- rhombohedral LaTiSc2O6 (space group R32, no. 155): PBEsol volume 12 Å³/atom
- tetragonal ThAu2Al2 (space group P4/nmm, no. 129), -0.75% (110) biaxial strain: r2SCAN volume 20 Å³/atom
- tetragonal Ba2BiNbO6 (space group P4/mmm, no. 123), at 5 gigapascals: r2SCAN+D3(BJ)-ATM volume 15 Å³/atom
- TaWMo2Se8 (space group Pmm2), +3% biaxial strain in the (010) plane: PBE+D3(BJ) volume 21 Å³/atom
- orthorhombic K3TaNb2O9 (space group Amm2, no. 38), +1.5% (100) biaxial strain: r2SCAN volume 13 Å³/atom
- monoclinic Ni3In2Bi2 (space group C2/m, no. 12), +1.2% (010) biaxial strain: MACE-MPA-0 (machine-learned potential) volume 20 Å³/atom
- monoclinic Si5Ge7 (space group Cm, no. 8), at 1 gigapascals: PBEsol volume 21 Å³/atom
- AuBiCl4 (space group Cmmm), at 3 GPa: r2SCAN+D3(BJ) volume 26 Å³/atom
- trigonal In2GaSeS3 (space group P3m1, no. 156), at 6 gigapascals: PBE+D3 volume 22 Å³/atom
- Si4C3Ge (space group P3m1): rev-vdW-DF2 volume 13 Å³/atom
- Sn2S3Se (space group Cm): PBE+D3(BJ) volume 23 Å³/atom
- NbTe4 (space group P4/mcc): PET-OMAD-S (machine-learned potential) volume 29 Å³/atom; vs observed: volume = 28.88 Å³/atom (diffraction)